Simulation summary

PET-MAD-S 1.6 (machine-learned potential) predicts that CdS$_5$Zn$_4$ (R3m, no. 160) has an average volume per atom of 21 A^3/atom.
MEAM (force field) predicts that Co$_2$Fe$_3$Mn (P$\bar{3}$m1, no. 164) has an average volume per atom of 12 A^3/atom.
GFN1-xTB (tight binding) gives GeSi (Pmma, no. 51) (ε_[001] = -2.4%, uniaxial) an average volume per atom of 23 A^3/atom.
BLYP predicts that cesium lead iodide (Pm$\bar{3}$m, no. 221) has an average volume per atom of 57 A^3/atom. Measurements on CsPbI3 (Pnma) find a volume of 44.51 Å³/atom (295 K, diffraction).